Computed values

| Crystal | Symmetry | System | Theory | Remark | Result | experiment |
|---|---|---|---|---|---|---|
| PaV3O6 | R3 | transition: Curie | r²SCAN fit to orders | - | mean-field TC from exchange constants fitted to the energies of magnetic configurations 507 K; Curie–Weiss temperature ΘCW from exchange parameters fitted to magnetic orderings -203 K; magnon bandwidth from energy mapping 151 meV; spin-wave stiffness D from energy mapping 611 meV Å² | - |
| SnAl4O7 | Pmn21 | - | GW (G0W0 from HSE06) | - | calculated E_gap 6.43 eV | - |
| K3SbO4 | P2/c | - | DFT-r2SCAN | - | calculated density 3.88 g/cm^3; energy relative to competing phases 37 meV/atom; atomization energy per atom 3.76 eV/atom | - |
| PtBa2B10 | Pbam | temperature: 300, bands: hse06, doping: 20 | r²SCAN's bands fitted to HSE06's (with spin-orbit coupling) | - | signed HSE06+SOC energy gap of the underlying bands (negative = overlap) 0.18 eV | - |
| arsenic(V) sulfide | Fdd2 | - | DD-r²SCANH with spin-orbit coupling | - | smallest vertical gap relative to the band gap Eg, both from DD-r2SCANH 0.10 eV | - |
| TiO2 | P-31m | - | r²SCAN+U | - | formation energy per atom -3.21 eV/atom | TiO2 (P42/mnm): formation enthalpy = -943.9 kJ/mol (298 K, CODATA review of thermochemical data) |
| Na6BaI8 | Fm-3m | - | r²SCAN+rVV10 | - | shear modulus 9 GPa; Young's modulus (Y) 23 GPa | - |
| Zn2PdLi6 | R-3m | - | DFT-r2SCAN | - | calculated density 3.50 g/cm^3; energy relative to competing phases 22 meV/atom; atomization energy per atom 2.04 eV/atom; density of states at the Fermi level 0.32 per eV per atom | - |
| Fe4MnTi | P3m1 | - | DFT-r2SCAN | - | average volume per atom 12.8 Å³/atom | - |
| Mo2VO6 | P42/mnm | - | r²SCAN+U | - | calculated density 5.70 g/cm^3; energy relative to competing phases 11 meV/atom; density of states at the Fermi level 0.20 per eV per atom | - |
| cadmium chromium selenide spinel | - | - | DFT-r2SCAN | - | calculated density 5.60 g/cm^3; energy relative to competing phases -25 meV/atom; atomization energy per atom 3.43 eV/atom | density = 5.702 g/cm³ (spinel, X-ray density) |
| MnRu3Si8 | C2/m | double counting: fixed, kelvin: 600 | r²SCAN+DMFT at 600 K with a fixed double counting | - | percentage of magnetic-ion-derived states at the poorer edge of the DMFT gap Eg, reported as 0 if Eg is zero or set by a wide band 0.00 % | - |
| Y3Ni | Pnma | (031) surface | DFT-r2SCAN | - | workfunction 3.38 eV | - |
| KGe2V3O9 | P63/mmc | - | r²SCAN+U | - | average volume per atom 13.7 Å³/atom | - |
| SnCuTb3S7 (10-11) surface | P63 | - | DFT-r2SCAN | may be polar | surface energy 0.68 J/m^2 | - |
| GaBaF5 | P212121 | - | DFT-r2SCAN | - | average volume per atom 13.9 Å³/atom | volume = 14.02 Å³/atom (diffraction) |
| Ta2Ti4Ge5 | Ibam | - | DFT-r2SCAN | - | net spin moment 0.00 μB per atom | - |
| nickel tellurite | Pnma | - | r²SCAN+U+rVV10 | - | net spin moment 0.00 μB per atom | - |
| Ni4Bi3LaO12 | P1 | - | r²SCAN+U | - | formation energy per atom -1.50 eV/atom | - |
| Hf2BeSi | P21/m | (11-2) surface | DFT-r2SCAN | - | workfunction 4.28 eV | - |
| Mg5Te4S | Immm | - | r²SCANh | - | calculated E_gap 1.28 eV | - |
| Zn5TeSe4 | I-4m2 | - | r²SCAN+rVV10 | - | shear modulus 29 GPa; Young's modulus (Y) 75 GPa | - |
| ScHo3O6 (21-34) surface | R-3 | - | DFT-r2SCAN | 4f levels left out | ionisation energy 4.98 eV | - |
| InLi4F7 | P-1 | - | DFT-r2SCAN | - | average volume per atom 11.8 Å³/atom | - |
| Ni4Hf3As4 | Pm | - | DFT-r2SCAN | - | shear modulus 70 GPa; Young's modulus (Y) 183 GPa | - |
| TlRb5Se4 (111) surface | Pmmn | - | r²SCAN+rVV10 | - | surface energy 0.31 J/m^2 | - |
| Li2S2O7 | Pnma | - | DFT-r2SCAN | - | formation energy per atom -1.77 eV/atom | - |
| rock-salt SrTe | Fm-3m | - | derived from diffusion Monte Carlo on cohesion (with LDA's fixed nodes) and from the RPA on formation and cohesion (on r²SCAN's orbitals) | - | RPA underestimation of the cohesive energy 0.21 eV/atom | - |
| Mn5O8 | C2/m | - | PBE0 | - | calculated E_gap 3.41 eV | - |
| monoclinic gallium sesquisulfide | - | - | DFT-r2SCAN | - | compression modulus 38 GPa | bulk modulus = 47 GPa (powder, high-pressure X-ray diffraction) |
| LiSnPO5H | P-1 | - | DFT-r2SCAN | - | calculated density 3.67 g/cm^3; energy relative to competing phases 72 meV/atom; atomization energy per atom 4.73 eV/atom | - |
| TiFeSbO6 | P42nm | - | r²SCAN+U | - | calculated density 5.44 g/cm^3; energy relative to competing phases 6 meV/atom | - |